Computed values

PET-OMat-S (machine-learned potential) gives ReMoO6 [P4/mmm] an elastic constant C44 of 100.0 GPa, a Poisson's ratio (Hill average) of 0.234, a longitudinal speed of sound in a polycrystal of 8.333 km/s, a transverse speed of sound in a polycrystal of 4.911 km/s and an elastic Debye temperature of 676.0 K. PET-MAD-S 1.6 (machine-learned potential) predicts that MgCdSn₂O₆ [R3, #146] has an elastic constant C44 of 54.30 GPa. DFT (PBEsol) predicts that SnC [Fm-3m] has an elastic constant C44 of 124.1 GPa, a Poisson's ratio (Hill average) of 0.209, a longitudinal speed of sound in a polycrystal of 6.015 km/s, a transverse speed of sound in a polycrystal of 3.648 km/s and an elastic Debye temperature of 506.7 K. SevenNet-l3i5 (machine-learned potential) gives NiCuAl₄ [P4/mmm, #123] an elastic constant C44 of 45.75 GPa, a Poisson's ratio (Hill average) of 0.335, a longitudinal speed of sound in a polycrystal of 6.397 km/s, a transverse speed of sound in a polycrystal of 3.186 km/s and an elastic Debye temperature of 423.6 K. PET-MAD-S 1.6 (machine-learned potential) predicts that β-Sn3N4 [P63/m] has an elastic constant C44 of 30.81 GPa, a Poisson's ratio (Hill average) of 0.371, a Vickers hardness (empirical estimate) of 4.964 GPa, a longitudinal speed of sound in a polycrystal of 5.242 km/s, a transverse speed of sound in a polycrystal of 2.373 km/s and an elastic Debye temperature of 311.4 K. Experiment gives Sn3N4 (Fd-3m) a Vickers hardness of 11 GPa (load 1 N). MACE-MPA-0 (machine-learned potential) gives Ga₄Al₂N₅P [P3m1, #156] an elastic constant C44 of 58.55 GPa, a Poisson's ratio (Hill average) of 0.269, a Vickers hardness (empirical estimate) of 10.63 GPa, a longitudinal speed of sound in a polycrystal of 6.863 km/s, a transverse speed of sound in a polycrystal of 3.859 km/s and an elastic Debye temperature of 547.9 K. DFT (PBEsol) predicts that cubic perovskite yttrium orthoaluminate [Pm3̄m, #221] has an elastic constant C44 of 154.3 GPa. DFT (PBEsol) predicts that Bi₂FeAlO₆ [R3, #146] has an elastic constant C44 of 49.33 GPa, a largest spin moment on one atom of 3.950 μB, a Poisson's ratio (Hill average) of 0.309, a longitudinal speed of sound in a polycrystal of 4.867 km/s, a transverse speed of sound in a polycrystal of 2.560 km/s and an elastic Debye temperature of 375.2 K. PET-OMat-S+D3(BJ) (machine-learned potential) predicts that GaAl4P5 [R3m] has an elastic constant C44 of 42.71 GPa. PET-OMat-S (machine-learned potential) gives InGa₂Sb₃ [P3m1, #156] an elastic constant C44 of 19.13 GPa, a Poisson's ratio (Hill average) of 0.264, a Vickers hardness (empirical estimate) of 3.388 GPa, a longitudinal speed of sound in a polycrystal of 3.626 km/s, a transverse speed of sound in a polycrystal of 2.054 km/s and an elastic Debye temperature of 213.7 K. DFT (PBEsol) gives B2 LuAu an elastic constant C44 of 48.09 GPa, a Poisson's ratio (Hill average) of 0.326, a longitudinal speed of sound in a polycrystal of 3.342 km/s, a transverse speed of sound in a polycrystal of 1.697 km/s and an elastic Debye temperature of 205.1 K. DFT-LDA gives Ca₆SnGeO₂ [P4/mmm, #123] (remark: doubtful) an elastic constant C44 of 54.78 GPa, a Poisson's ratio (Hill average) of 0.190, a longitudinal speed of sound in a polycrystal of 5.950 km/s, a transverse speed of sound in a polycrystal of 3.679 km/s and an elastic Debye temperature of 440.8 K.